First-principles data

According to optB88-vdW, Magnéli phase V5O9 has a V/N of 10.1 A^3/atom. Measurements on it find a volume of 10.09 Å³/atom (diffraction).
According to SCAN, ZrCl4 (P2/c) has a V/N of 28.5 A^3/atom. Measurements on ZrCl4 (P2/c) find a volume of 27.82 Å³/atom (diffraction).
According to LAK, chalcopyrite ZnGeP2 (I-42d) has a V/N of 20.7 A^3/atom. In experiments on it, the volume is 20.05 Å³/atom (diffraction).
At the r2SCAN0 level, pyrochlore ytterbium dititanate shows a V/N of 11.2 A^3/atom. Measurements on it find a volume of 11.68 Å³/atom (diffraction).